Computed values

1. manganese(II) fluorosulfate (MnS2O6F2) in P-3, neutral vacancy on the S sublattice, 33-atom simulation cell: r2SCAN+rVV10 (remark: doubtful) cell spin magnetic moment 9 Bohr magnetons
2. ZrWO4 in I41/amd, Nb replacing Zr, 1 of 4 replaced: HSE06 hybrid DFT (remark: doubtful: it includes the strain energy of another functional's geometry) energy of substitution 3.74 eV
3. G-phase MnAl12, Tl replacing Al, 4.17% Tl doping: r2SCAN meta-GGA unit-cell edge length a 7.482 Å, mean distance between the dopant and its 11 nearest neighbours 2.879 Å, lattice volume change on a per-atom basis 2.814 %
4. VSnSe4 in C2/m: rVV10 mean density of states in a window of roughly ±0.4 eV centred on EF 0.536 states/eV per atom, spin polarisation in the vicinity of the Fermi level 39.00 %, highest spin magnetic moment among all atomic sites 1.171 Bohr magnetons
5. FeRhPd in P4/nmm, (110) surface, 5.7 Å film: HSE06 hybrid DFT magnetic moment 1.61 μB/atom
6. CoNi2Cu in R-3m, (11-20) surface, 4.9 Å film: BEEF-vdW (remark: doubtful: it includes the strain energy of another functional's geometry) surface energy σ 2.10 J m⁻²
7. palladium monotelluride (PdTe) in R3m, (11-20) facet, film 22.1 angstroms in thickness: HSE06 hybrid DFT calculated band gap Eg 0.00 eV; vs measured: bulk PdTe (P63/mmc): band gap = 0 eV (a metal, no gap)
8. Ti4AlSiN2 in P-6m2, (11-20) facet, film 5.9 angstroms in thickness: DFT-LDA mean density of states in a window of roughly ±0.2 eV centred on EF 0.608 states/eV per atom
9. Hf5MoSi4 in P4/m, neutral Hf interstitial, 30-atom cell, from the pure elements: DFT (PBEsol) formation energy E_f 4.16 eV
10. LuFe4B in P6/mmm, C replacing B, 1 of 6 replaced: DFT (PBEsol) mean density of states in a window of roughly ±0.4 eV centred on EF 0.873 states/eV per atom, spin polarisation in the vicinity of the Fermi level -20.27 %, cell spin magnetic moment 40.87 Bohr magnetons, highest spin magnetic moment among all atomic sites 2.312 Bohr magnetons
11. rhombohedral Sb2Te3 in R-3m, Hg substituting for Sb, 1 in 14: HSE06 hybrid DFT calculated energy gap between occupied and unoccupied states 0.000 eV
12. Cd4Zn2S3Te3 in Cm: r2SCAN meta-GGA volume per atom 27.8 Å3/atom
13. SnGe2SiTe8 in P-4: DFT (PBEsol) unit-cell edge length a 6.036 Å, length of lattice vector c 10.93 Å, mass per unit volume 5.476 g/cm3, average distance from each atom to its closest neighbor 2.581 Å, average nearest-neighbor distance around Te (CN = 2) 2.626 Å
14. strontium mononitride (SrN) in C2/m, (010) facet, film 9.3 angstroms in thickness: HSE06 hybrid DFT calculated band gap Eg 0.00 eV
15. Ca4Rh4SnSi2GeN4 in Pm: r2SCAN meta-GGA mean density of states in a window of roughly ±0.4 eV centred on EF 0.205 states/eV per atom, enthalpy of mixing ΔH_mix from the P21/m end members Ca2Rh2SiGeN2 and Ca2Rh2SnSiN2 3.205 meV per atom
16. Mg2CdZnSe4 in Cm, neutral Cd self-interstitial, relative to the pure elements, supercell of 32 atoms: HSE06 hybrid DFT formation energy E_f 2.50 eV
17. cristobalite-type germanium dioxide in P41212, Ag replacing Ge, 1 of 8 replaced: LDA+U cell spin magnetic moment 1 Bohr magnetons, highest spin magnetic moment among all atomic sites 0.170 Bohr magnetons
18. Na4FeO3 in Cc, neutral Fe self-interstitial, 48-atom simulation cell: HSE06 hybrid DFT (remark: doubtful) calculated largest gap near EF 0.750 eV
19. CaMnSb2 in P4/nmm, (101) facet, film 7.9 angstroms in thickness: PBEsol+SOC (remark: not the ground state) magnetic moment 0.57 μB/atom
20. Ba2AuO2Br in R-3m, (11-20) facet, film 6.4 angstroms in thickness: DFT (PBEsol) calculated direct band gap 1.786 eV
21. Ag2CuInS4 in I-4, (100) facet, film 5.6 angstroms in thickness: PET-OMAD-S (machine-learned potential) surface energy σ 0.41 J m⁻²
22. ScCo in Pm-3m, (110) facet, film 6.5 angstroms in thickness: HSE06 hybrid DFT calculated band gap Eg 0.00 eV; vs measured: bulk ScCo (CsCl type, Pm-3m): band gap = 0 eV (a metal, no gap)
23. ScIn2N3 in Immm: DFT (PBEsol) (remark: without LO-TO splitting) ω_max(Γ) 518 cm⁻¹
24. Mg2Cd2S3Se in Amm2: rSCAN volume per atom 24.8 Å3/atom
25. La2RhAs2 in P63/mmc, (11-20) surface, 6.4 Å film: DFT (PBEsol) WF 3.57 eV
26. NbCo6Al5 in Cmmm, (010) facet, film 12.2 angstroms in thickness: DFT (PBEsol) average distance from each atom to its closest neighbor 2.433 Å, separation of the film's two opposite outermost atomic planes 10.39 Å, min. internuclear distance 2.381 Å
27. Ti4Co in I4/m: DFT (PBEsol) incompressibility 138 GPa
28. Ag2Zn8Ga in C2/m, (100) facet, film 20.1 angstroms in thickness: r2SCAN meta-GGA average distance from each atom to its closest neighbor 2.652 Å, separation of the film's two opposite outermost atomic planes 19.16 Å, min. internuclear distance 2.586 Å
29. CsNaMgCdSb2 in Cm: MS1 calculated band gap Eg 0.29 eV
30. MgCdZn3Te5 in R3m: r2SCAN meta-GGA enthalpy of formation -0.64 eV per atom
31. TiW2Mn in P4/nmm, (100) facet, film 6.5 angstroms in thickness: DFT (PBEsol) (remark: doubtful) mean density of states in a window of roughly ±0.2 eV centred on EF 1.116 states/eV per atom
32. TaNbW4 in P-1: DFT-LDA volume per atom 15.9 Å3/atom